Computed values

[GGA-PBEsol] B2 NiAl in Pm-3m, [111] axis strained uniaxially by +1% (remark: without LO-TO splitting): highest-frequency Γ mode without LO–TO splitting = 305 cm-1
[rVV10] PdSeS in P21/c, ε = +1% along [001], all other strain components zero (remark: without LO-TO splitting): highest-frequency Γ mode without LO–TO splitting = 399 cm-1
[r²SCAN] GaAl3N4 in Pm (remark: without LO-TO splitting): highest-frequency Γ mode without LO–TO splitting = 749 cm-1
[SevenNet-l3i5 (machine-learned potential)] Ba2GaSbO6 in P4/mmm, with the lattice vectors of Ba2InSbO6 (remark: without LO-TO splitting): highest-frequency Γ mode without LO–TO splitting = 567 cm-1
[GGA-PBEsol] potassium vanadium niobium oxide K2VNbO6 in Fm-3m (remark: without LO-TO splitting): highest-frequency Γ mode without LO–TO splitting = 846 cm-1
[MACE-MPA-0 (machine-learned potential)] KScTi2O6 in P4/mmm (remark: without LO-TO splitting): highest-frequency Γ mode without LO–TO splitting = 859 cm-1
[SevenNet-0 (machine-learned potential)] lanthanum lutetium aluminum oxide LaLuAl2O6 in I-42m (remark: without LO-TO splitting): highest-frequency Γ mode without LO–TO splitting = 739 cm-1
[MACE-MPA-0 (machine-learned potential)] AlPO4 in I-4 (remark: without LO-TO splitting): highest-frequency Γ mode without LO–TO splitting = 1085 cm-1
[PET-OMat-S+D3(BJ) (machine-learned potential)] MgSiN2 in R3m, -1.5% (0001) biaxial strain (remark: without LO-TO splitting): highest-frequency Γ mode without LO–TO splitting = 1058 cm-1; vs expt.: unstrained MgSiN2 (wurtzite-derived orthorhombic, Pna21): highest zone-centre phonon = 1026 cm⁻¹ (powder, Raman)
[PET-OMat-S+D3(BJ) (machine-learned potential)] TiGeC2 in P63mc (remark: without LO-TO splitting): highest-frequency Γ mode without LO–TO splitting = 743 cm-1
[PBE+D3(BJ)] WMoS2Se2 in P-6m2, [1-100] axis strained uniaxially by +1% (remark: without LO-TO splitting): highest-frequency Γ mode without LO–TO splitting = 422 cm-1
[GGA-PBE] rocksalt LaSb, +0.5% (001) biaxial strain (remark: without LO-TO splitting): highest-frequency Γ mode without LO–TO splitting = 119 cm-1